Within HSE06+D3, CsTmZnTe3 (space group Cmcm) (remark: 4f levels left out) is found to have a computed band gap of 2.0 eV.
PbCl2-type thorium disulphide (space group Pnma) was studied in DFT-PBEsol, where its volume equals 22 Å³ per atom. Experiment gives it a volume of 22.29 Å³/atom (diffraction).
NaCl-type sodium iodide was studied in vdW-DF2, where its longitudinal speed of sound equals 2.86 km/s, its transverse speed of sound equals 1.62 km/s and its Debye temperature equals 162 K. Measurements on NaI (Fm-3m) find a longitudinal speed of sound of 2.731 km/s (NaCl structure, polycrystal, derived from elastic constants and density, VRH average), a transverse speed of sound of 1.518 km/s (NaCl structure, polycrystal, derived from elastic constants and density, VRH average) and a Debye temperature of 167.5 K (from elastic constants, limit at 0 K).
Within hybrid DFT (HSE06), Tl4CdI6 (space group P4/mnc) (based on the r²SCAN-rVV10 crystal structure) is found to have a computed band gap of 2.6 eV. Experiment gives it a band gap of 2.8 eV.
rhodochrosite (manganous carbonate) (space group R-3c) was studied in rVV10, where its spin moment of Mn equals 4.15 μB. As measured, MnCO3 (R-3c) has an ordered moment of 5 μB (calcite, for Mn).
marcasite-type osmium diphosphide was studied in hybrid DFT (HSE06), where its volume equals 15 Å³ per atom. When it is measured, the volume is 14.64 Å³/atom (diffraction).
demicheleite-(Br) (bismuth thiobromide) (space group Pnma) (based on the r²SCAN-rVV10 crystal structure) was studied in CAM-B3LYP, where its computed least direct gap equals 5.43 eV. In the lab, BiSBr (Pnma) shows a smallest direct gap of 1.97 eV (nanostructure, diffuse reflectance).
szomolnokite (FeSO4·H2O) was studied in r²SCAN+rVV10, where its volume equals 10 Å³ per atom. Measurements on it find a volume of 10.10 Å³/atom (113 K, diffraction).
Within r²SCAN+D4, with HSE06's ε∞, nickel tungsten oxide (NiWO4) (space group P2/c) is found to have a static dielectric constant of 15. Measurements on NiWO4 (P2/c) find a static permittivity of 17.4 (298 K, epsilon11 component, 5-500 kHz).
Within r²SCANh, caesium thiocyanate (CsSCN) (space group Pnma) is found to have a Debye temperature of 145 K. Measurements on CsSCN (Pnma) find a Debye temperature of 132 K (from elastic constants, from room-temperature ultrasonic elastic constants).
Within BLYP, YbPO4 (space group I41/amd) is found to have a volume of 12 Å³ per atom. Measurements on it find a volume of 11.52 Å³/atom (diffraction).
NaCl-type thulium monoarsenide was studied in revPBE+D3 (remark: 4f levels left out), where its computed band gap equals 0.0 eV.
Within PBE+D3, fcc gold is found to have a volume of 17 Å³ per atom. Experimentally, it has a volume of 16.88 Å³/atom (293 K, diffraction).
Within r²SCAN, corrected for spin-orbit coupling, RhPb (space group P6/mmm) is found to have a formation energy of -0.1 eV per atom. Experiment gives it a formation enthalpy of -0.171 eV/atom (high-temperature direct synthesis calorimetry).
Within r²SCAN+rVV10, chromium sesquioxide (Cr2O3) (space group R-3c) is found to have a cohesive energy of 5.70 eV per atom. Experimentally, it has a cohesive energy of 2680.4 kJ/mol (standard enthalpy of atomisation at 298 K).
mercury difluoride (HgF2) (space group Fm-3m) was studied in HSE06+D3, where its computed band gap equals 2.9 eV.